ordered Mg0.75Zn0.25O [P4/mmm], uniaxial strain ∥ [001]: -3%
functional: DFT-PBEsol
volume per atom: 9.3 A^3/atom

CoNi2RuSi4Zr2 [C222]
functional: DFT-PBE
volume per atom: 14.2 A^3/atom

CGe8Si7 [Cm], pressure: 4 GPa
functional: MS2
volume per atom: 19.1 A^3/atom

ordered GaP0.5Sb0.5 [P3m1], biaxial ε∥ = +2%, (0001) plane
functional: BLYP
volume per atom: 28.3 A^3/atom

ordered In0.25Al0.75P [Pm], pressure: 1.5 GPa
functional: DFT-PBEsol
volume per atom: 21.2 A^3/atom

InAl2P3 [P3m1], -1% uniaxial strain along [1-100]
functional: MACE-MPA-0 (machine-learned potential)
volume per atom: 22.5 A^3/atom

Ge3Si [P-6m2]
functional: DFT (LDA)
volume per atom: 21.8 A^3/atom

LiO6RbTa2 [Fm-3m], pressure: 7.5 GPa
functional: AM05
volume per atom: 12.2 A^3/atom

OZn, uniaxial strain ∥ [11-20]: -1%
functional: PET-MAD-S 1.6 (machine-learned potential)
volume per atom: 11.8 A^3/atom
lab value: unstrained OZn (P63mc): volume 11.90 Å³/atom (293 K, diffraction)

B2 RhY, pressure: 4 GPa
functional: DFT (LDA)
volume per atom: 18.3 A^3/atom
lab value: RhY (Pm-3m) at ambient pressure: volume 19.77 Å³/atom (diffraction)

alarsite (AlAsO4), biaxial ε∥ = +2%, (0001) plane
functional: PET-OMat-S (machine-learned potential)
volume per atom: 15.0 A^3/atom
lab value: unstrained AlAsO4 (P3121): volume 13.68 Å³/atom (diffraction)

S6Ta2W [Cm], biaxial ε∥ = +2%, (001) plane
functional: PBE+D3(BJ)
volume per atom: 18.8 A^3/atom